DFT results

zinc-blende mercury(II) sulfide was studied in HSE, where its theoretical electronic band gap equals 0.43 eV. As measured, HgS (F-43m) has an optical gap of 0.54 eV (film, absorption edge from transmission and reflection).